First-principles data

hcp Ir (P63/mmc), -2% biaxial strain in the (0001) plane by r2SCAN meta-GGA → length of lattice vector a 2.681 Å, lattice parameter c 4.509 Å, theoretical density 22.75 g cm⁻³, mean nearest-neighbour (NN) spacing 2.681 Å, shortest Ir–X distance (X in the first shell) 2.681 Å, largest Ir–ligand distance in the first coordination shell 2.735 Å [measured: unstrained Ir (fcc, Fm-3m): density 22.4 g/cm³ (293 K)]
Ba3CdCrO6 (#167) by PBE+U → length of lattice vector a 10.24 Å, lattice parameter c 11.74 Å
HfTe2 (#164) by PBE+D3(BJ) → length of lattice vector a 3.882 Å, lattice parameter c 6.560 Å, theoretical density 8.411 g cm⁻³, mean nearest-neighbour (NN) spacing 2.870 Å [measured: a = 3.951, c = 6.658 Å]
ZnHgSSe (Pmm2), -1.5% biaxial strain in the (001) plane by r2SCAN meta-GGA → length of lattice vector a 3.981 Å, unit-cell parameter b 4.030 Å, lattice parameter c 5.983 Å, theoretical density 6.522 g cm⁻³, mean nearest-neighbour (NN) spacing 2.430 Å, shortest Zn–X distance (X in the first shell) 2.355 Å
PbSiSn2 (#160) by r2SCAN meta-GGA → length of lattice vector a 4.523 Å, lattice parameter c 22.16 Å, theoretical density 5.999 g cm⁻³, mean nearest-neighbour (NN) spacing 2.688 Å, shortest Pb–X distance (X in the first shell) 2.742 Å, largest Pb–ligand distance in the first coordination shell 2.921 Å
MoS2Se2W (#156), (0001) biaxial strain, ε = +4.5% by PBE+D3(BJ) → length of lattice vector a 3.358 Å, lattice parameter c 12.21 Å, theoretical density 6.986 g cm⁻³, mean nearest-neighbour (NN) spacing 2.481 Å, shortest Se–X distance (X in the first shell) 2.555 Å, largest Se–ligand distance in the first coordination shell 2.560 Å
As3In4P (#160), (0001) biaxial strain, ε = +4.5% by GGA-PBEsol → length of lattice vector a 4.462 Å, lattice parameter c 40.75 Å, theoretical density 5.070 g cm⁻³, mean nearest-neighbour (NN) spacing 2.622 Å, shortest In–X distance (X in the first shell) 2.558 Å, largest In–ligand distance in the first coordination shell 2.697 Å
Zn3InAlO6 (R3m), at 9 GPa by GGA-PBEsol → length of lattice vector a 3.227 Å, lattice parameter c 41.16 Å, theoretical density 5.824 g cm⁻³, mean nearest-neighbour (NN) spacing 1.939 Å, shortest In–X distance (X in the first shell) 1.919 Å, largest In–ligand distance in the first coordination shell 1.919 Å
SZn (#186) by GGA-PBEsol → length of lattice vector a 3.789 Å, lattice parameter c 61.89 Å, theoretical density 4.206 g cm⁻³, mean nearest-neighbour (NN) spacing 2.320 Å [measured: SZn (hexagonal, P63mc): density 4.09 g/cm³]
rock-salt RbI (Fm-3m), at 4.5 GPa by r2SCAN meta-GGA → length of lattice vector a 6.861 Å, theoretical density 4.367 g cm⁻³, mean nearest-neighbour (NN) spacing 3.431 Å, shortest Rb–X distance (X in the first shell) 3.431 Å, largest Rb–ligand distance in the first coordination shell 3.431 Å, relative volume change -20.42 % [measured: RbI (NaCl type, Fm-3m) at ambient pressure: density 3.55 g/cm³; RbI (fcc, Fm-3m) at ambient pressure: a = 7.342 Å (298 K)]
KLiO6Ta2 (#25), -1.6% uniaxial deformation along [010] by GGA-PBE → length of lattice vector a 4.006 Å, unit-cell parameter b 7.874 Å, lattice parameter c 4.076 Å, theoretical density 6.508 g cm⁻³, mean nearest-neighbour (NN) spacing 2.023 Å, shortest Ta–X distance (X in the first shell) 1.867 Å
Mg2O6SiTi (#146), -3.6% uniaxial deformation along [0001] by GGA-PBEsol → length of lattice vector a 4.955 Å, lattice parameter c 13.07 Å, theoretical density 3.953 g cm⁻³, mean nearest-neighbour (NN) spacing 1.849 Å, shortest Ti–X distance (X in the first shell) 1.884 Å, largest Ti–ligand distance in the first coordination shell 2.054 Å
IrPt2 (#71), (001) biaxial strain, ε = +3% by GGA-PBE → length of lattice vector a 2.883 Å, unit-cell parameter b 4.031 Å, lattice parameter c 8.141 Å, theoretical density 20.44 g cm⁻³, mean nearest-neighbour (NN) spacing 2.704 Å, shortest Ir–X distance (X in the first shell) 2.723 Å
F12Ni3Rb4Zn (#229) by PBE+U → length of lattice vector a 8.290 Å
MoSeTe3Ti (#156) by rev-vdW-DF2 → length of lattice vector a 3.570 Å, lattice parameter c 13.53 Å, theoretical density 6.732 g cm⁻³, mean nearest-neighbour (NN) spacing 2.684 Å
CaBe2CS (P3m1), +2.4% biaxial strain in the (0001) plane by GGA-PBE → length of lattice vector a 3.514 Å, lattice parameter c 6.290 Å, theoretical density 2.522 g cm⁻³, mean nearest-neighbour (NN) spacing 2.051 Å, shortest Ca–X distance (X in the first shell) 2.506 Å, largest Ca–ligand distance in the first coordination shell 2.955 Å
Ba2BiNbO6 (P4/mmm) by GGA-PBE → length of lattice vector a 4.324 Å, lattice parameter c 8.645 Å, theoretical density 6.908 g cm⁻³, mean nearest-neighbour (NN) spacing 2.265 Å
pyrite-type Se2Zn by GGA-PBE → length of lattice vector a 6.363 Å, theoretical density 5.758 g cm⁻³, mean nearest-neighbour (NN) spacing 2.488 Å [measured: a = 6.29 Å (pyrite, synthesized under high pressure)]
HfO4Zr (#115), (001) biaxial strain, ε = +2% by GGA-PBE → length of lattice vector a 3.678 Å, lattice parameter c 5.217 Å, theoretical density 7.854 g cm⁻³, mean nearest-neighbour (NN) spacing 2.091 Å, shortest Hf–X distance (X in the first shell) 2.086 Å, largest Hf–ligand distance in the first coordination shell 2.086 Å
InAlN2 (R3m), at 3 GPa by GGA-PBEsol → length of lattice vector a 3.280 Å, lattice parameter c 16.31 Å, theoretical density 5.567 g cm⁻³, mean nearest-neighbour (NN) spacing 1.940 Å, shortest N–X distance (X in the first shell) 1.851 Å, largest N–ligand distance in the first coordination shell 2.160 Å
CsBaSb4 (Pm) by GGA-PBE → length of lattice vector a 5.484 Å, unit-cell parameter b 4.316 Å, lattice parameter c 10.60 Å, theoretical density 5.096 g cm⁻³, mean nearest-neighbour (NN) spacing 3.172 Å, angle between the a and c axes of the conventional cell 100.3 deg
Pt3PdZn4 (Pmm2), +0.75% biaxial strain in the (001) plane by GGA-PBEsol → length of lattice vector a 3.849 Å, unit-cell parameter b 3.979 Å, lattice parameter c 7.409 Å, theoretical density 13.95 g cm⁻³, mean nearest-neighbour (NN) spacing 2.612 Å, shortest Pd–X distance (X in the first shell) 2.595 Å
GeO4Si (#14), (010) biaxial strain, ε = +2.4% by GGA-PBE → length of lattice vector a 5.295 Å, unit-cell parameter b 4.275 Å, lattice parameter c 5.294 Å, theoretical density 5.011 g cm⁻³, mean nearest-neighbour (NN) spacing 1.822 Å, shortest Si–X distance (X in the first shell) 1.791 Å
Sr2CoSn2O7 (P-421m) by PBE+U → length of lattice vector a 8.500 Å, lattice parameter c 5.705 Å
InAl3C3 (P-6m2), +0.75% uniaxial strain along [1-100] by GGA-PBEsol → length of lattice vector a 3.419 Å, lattice parameter c 9.426 Å, theoretical density 4.057 g cm⁻³, mean nearest-neighbour (NN) spacing 2.020 Å, shortest Al–X distance (X in the first shell) 1.968 Å, largest Al–ligand distance in the first coordination shell 2.128 Å
Cl6InLiTl2 (#164), at p = 6 GPa by GGA-PBE → length of lattice vector a 6.688 Å, lattice parameter c 5.787 Å, theoretical density 5.505 g cm⁻³, mean nearest-neighbour (NN) spacing 2.635 Å, shortest In–X distance (X in the first shell) 2.487 Å, largest In–ligand distance in the first coordination shell 2.487 Å
C3Mo2Ta (#187), -0.8% uniaxial deformation along [0001] by GGA-PBE → length of lattice vector a 2.965 Å, lattice parameter c 16.95 Å, theoretical density 10.52 g cm⁻³, mean nearest-neighbour (NN) spacing 2.201 Å, shortest Ta–X distance (X in the first shell) 2.234 Å, largest Ta–ligand distance in the first coordination shell 2.280 Å
CuGe2SrZn (#119), (001) biaxial strain, ε = -0.75% by GGA-PBEsol → length of lattice vector a 4.184 Å, lattice parameter c 10.52 Å, theoretical density 6.522 g cm⁻³, mean nearest-neighbour (NN) spacing 2.642 Å, shortest Cu–X distance (X in the first shell) 2.498 Å, largest Cu–ligand distance in the first coordination shell 2.498 Å
LuO3Y (#156), (11-20) biaxial strain, ε = -2% by GGA-PBE → length of lattice vector a 3.582 Å, lattice parameter c 5.717 Å, theoretical density 7.996 g cm⁻³, mean nearest-neighbour (NN) spacing 2.231 Å, shortest O–X distance (X in the first shell) 2.151 Å, largest O–ligand distance in the first coordination shell 2.581 Å
scheelite O4SrW, at p = 8 GPa by GGA-PBE → length of lattice vector a 5.336 Å, lattice parameter c 11.60 Å, theoretical density 6.744 g cm⁻³, mean nearest-neighbour (NN) spacing 1.911 Å, shortest W–X distance (X in the first shell) 1.791 Å, largest W–ligand distance in the first coordination shell 1.791 Å [measured: O4SrW (scheelite, I41/a) at ambient pressure: a = 5.408, c = 11.932 Å, density 6.35 g/cm³ (calculated from X-ray cell)]
Co3NiSi4 (#146), +2.4% uniaxial deformation along [0001] by DFT-LDA → length of lattice vector a 6.138 Å, lattice parameter c 7.786 Å, theoretical density 6.821 g cm⁻³, mean nearest-neighbour (NN) spacing 2.292 Å, shortest Ni–X distance (X in the first shell) 2.305 Å, largest Ni–ligand distance in the first coordination shell 2.707 Å
Hf3N5Zr2 (#166), (0001) biaxial strain, ε = -1.5% by GGA-PBE → length of lattice vector a 3.174 Å, lattice parameter c 40.10 Å, theoretical density 11.22 g cm⁻³, mean nearest-neighbour (NN) spacing 2.247 Å, shortest Hf–X distance (X in the first shell) 2.222 Å, largest Hf–ligand distance in the first coordination shell 2.271 Å